Simulation summary

RbAu(N3)4 in C2/c was studied in r²SCAN+SOC, where its r2SCAN gap with the coupling equals 1.75 eV.
InTe in C2/m was studied in r²SCAN+SOC, where its r2SCAN gap with the coupling equals 0.38 eV. As measured, InTe (tetragonal TlSe-type, I4/mcm) has a band gap of 0.4 eV (77 K, scanning tunnelling spectroscopy).
SrSnS3 in Pnma was studied in r²SCAN+SOC, where its r2SCAN gap with the coupling equals 1.12 eV.
NaLiNb2Se4 in P-3m1 was studied in r²SCAN+SOC, where its r2SCAN gap with the coupling equals 0.69 eV.
ZnC4N2H4I2 in P21/m was studied in r²SCAN+SOC, where its r2SCAN gap with the coupling equals 1.80 eV.
Within r²SCAN+SOC, ZnScAlO4 in Imma is found to have a r2SCAN gap with the coupling of 4.04 eV.
Within r²SCAN+SOC, KAgSn2Br6 in P1 is found to have a r2SCAN gap with the coupling of 2.66 eV.
Within r²SCAN+SOC, C7H10N2O2 in P-1 is found to have a r2SCAN gap with the coupling of 4.78 eV.
Within r²SCAN+SOC, RbBa2ReN4 in Pmn21 is found to have a r2SCAN gap with the coupling of 2.49 eV.
Within r²SCAN+SOC, CsNa(NH2)2 in P3221 is found to have a r2SCAN gap with the coupling of 2.52 eV.
Within r²SCAN+SOC, ZnBeTe2 in P-4m2 is found to have a r2SCAN gap with the coupling of 1.77 eV.
Mg7Sn2Bi2 in Cmmm was studied in r²SCAN+SOC, where its r2SCAN gap with the coupling equals 0.00 eV.
Li2PbF6 in P-31m was studied in r²SCAN+SOC, where its r2SCAN gap with the coupling equals 3.93 eV.
C11H21NO4 in P21 was studied in r²SCAN+SOC, where its r2SCAN gap with the coupling equals 5.61 eV.
Within r²SCAN+SOC, La3CuSiSe7 in P63 is found to have a r2SCAN gap with the coupling of 1.71 eV.
Ca2Ti2O5Se2 in C2/m was studied in r²SCAN+SOC, where its r2SCAN gap with the coupling equals 0.30 eV.
Within r²SCAN+SOC, IrSi3P3 in P21 is found to have a r2SCAN gap with the coupling of 1.60 eV. When IrSi3P3 (Cm) is measured, the smallest direct gap is 1.8 eV (powder, diffuse reflectance).
Within r²SCAN+SOC, Sn2Te5 in C2/m is found to have a r2SCAN gap with the coupling of 0.13 eV.
CaTcO4Br in C2/m was studied in r²SCAN+SOC, where its r2SCAN gap with the coupling equals 1.95 eV.
Within r²SCAN+SOC, Mg2PaN3 in Immm is found to have a r2SCAN gap with the coupling of 1.78 eV.
Within r²SCAN+SOC, BaLaSe2F in P4/nmm is found to have a r2SCAN gap with the coupling of 0.43 eV.
Within r²SCAN+SOC, In3AlF6 in Immm is found to have a r2SCAN gap with the coupling of 3.03 eV.
Within r²SCAN+SOC, C9H13ClNO2P in P-1 is found to have a r2SCAN gap with the coupling of 4.42 eV.
filled skutterudite ThFe4P12 was studied in r²SCAN+SOC, where its r2SCAN gap with the coupling equals 0.77 eV.